DFT results

According to r2SCAN+U, V4Nb2O9 (space group P-3c1, no. 165) has a density of 5.34 g/cm³ and an energy above competing phases of -8 meV/atom.
According to PBEsol, LaZnSi (space group P-6m2) has a net magnetic moment of 0.0 μB/atom.
At the r2SCAN level, Bi3Ho8O8Te (space group P-3m1, no. 164) shows a redness a* less yellowness b* of 1.0.
According to Boltzmann equation in PET-MAD, on a structure that the potential relaxed and DFT didn't, hafnium(IV) silicate (space group I4_1/amd, no. 141) (temperature: 300) has a share of the lattice thermal conductivity that is tunnelling between modes at 300 K by the Boltzmann equation in a learned potential of 1.88 %, a share of the heat-carrying phonons' scattering that is by four-phonon collisions at 300 K by the Boltzmann equation in a learned potential of 3.1 %, a free path beyond which half of the heat is carried at 300 K by the Boltzmann equation in a learned potential of 88.3 nm, a lattice thermal conductivity along a at 300 K by the Boltzmann equation in a learned potential of 18.78 W/(m K), a lattice thermal conductivity along b at 300 K by the Boltzmann equation in a learned potential of 18.78 W/(m K) and a lattice thermal conductivity along c at 300 K by the Boltzmann equation in a learned potential of 26.95 W/(m K). Experiment gives it a thermal conductivity of 13.3 W/(m K) (polycrystal, 97.6% dense, 303 K, laser flash and hot disk).
At the r2SCAN level, Hg2K2Sb2Te5Se (space group Pmn2_1, no. 31) shows a density of 5.30 g/cm³, an energy above competing phases of 20 meV/atom and a cohesive energy of 2.30 eV/atom.
According to r2SCAN, TiNi7Li3O11 (space group Cm, no. 8) has a calculated band gap of 0.0 eV.
According to r2SCAN+rVV10, NaBi3S5 (space group P-1) has a net magnetic moment of 0.0 μB/atom.
At the Boltzmann equation in r2SCAN level, ZnB3As3Se (space group R3m) (temperature: 300) shows a mean lattice thermal conductivity at 300 K by the Boltzmann equation in r2SCAN of 21.52 W/(m K), a lattice thermal conductivity in r2SCAN at 300 K in the worst direction of 18.4 W/(m K), a ratio of the best direction's lattice thermal conductivity to the worst's at 300 K by the Boltzmann equation in r2SCAN of 1.52, a mean width of the phonons, as a share of their frequency, at 300 K by the Boltzmann equation in r2SCAN of 0.70 % and a share of the lattice thermal conductivity that is tunnelling between modes at 300 K by the Boltzmann equation in r2SCAN of 0.65 %.
At the r2SCAN+rVV10 level, BiAgCaTe3 (space group R3m, no. 160) shows a net magnetic moment of 0.0 μB/atom.
At the r2SCAN level, RuZr2Ge2 (space group C2/m, no. 12) shows a volume of 18 Å³/atom.
According to r2SCAN, SnMgO2F2 (space group Pmmm, no. 47) has a calculated band gap of 2.5 eV.
According to r2SCAN, beta′-molybdic anhydride has a formation energy of -2.1 eV/atom. In the lab, MoO3 (orthorhombic MoO3 type, Pnma) shows a formation enthalpy of -180.3 kcal/mol (298 K).
According to a learned potential, harmonic, on a structure that the potential relaxed and DFT didn't, ScNiAl2 (space group Cmcm) has a lowest optical phonon at Γ (negative if imaginary) by a learned potential of 158 cm⁻¹, a highest phonon at Γ without the LO shift by a learned potential of 376 cm⁻¹, a lowest phonon among the waves that double the cell (negative if imaginary) by a learned potential of 96 cm⁻¹, a most imaginary phonon (negative, or 0 if there is none) by a learned potential of 0 cm⁻¹, a top of the phonon spectrum by a learned potential of 385 cm⁻¹ and a mean phonon frequency by a learned potential of 233 cm⁻¹.
At the r2SCAN level, Be3Ni2Si (space group P31m, no. 157) shows a volume of 9 Å³/atom.
At the r2SCAN level, manganese monotelluride (space group Pm-3m, no. 221) shows a net magnetic moment of 0.0 μB/atom.
At the r2SCAN+U level, U2Ra2O7 (space group Imma, no. 74) (temperature: 600) shows a share of the heat-carrying phonons' scattering that is by four-phonon collisions at 600 K by the Boltzmann equation in r2SCAN+U of 19.0 % and a free path beyond which half of the heat is carried at 600 K by the Boltzmann equation in r2SCAN+U of 1.5 nm.